Computed values

| crystal | space group | functional | remark | result | experimental value |
|---|---|---|---|---|---|
| cubic perovskite strontium ferrate(IV) | - | MS2 | doubtful: the k-mesh, or the interpolation on it, may be too coarse | magnetic moment 0.69 μB/atom | saturation moment per atom = 0.7 μB (in a saturating field, 4 K, pulsed-field magnetization along [111]) |
| Ta₃Mg | Pm3̄n | PET-OMAD-S (machine-learned potential) | doubtful: the cell is unstable against strain in DFT | shear modulus (Hill average) 38.88 GPa; Young's modulus (Hill average) 107.4 GPa; elastic constant C11 274.9 GPa; elastic constant C12 88.11 GPa; elastic constant C44 19.60 GPa | - |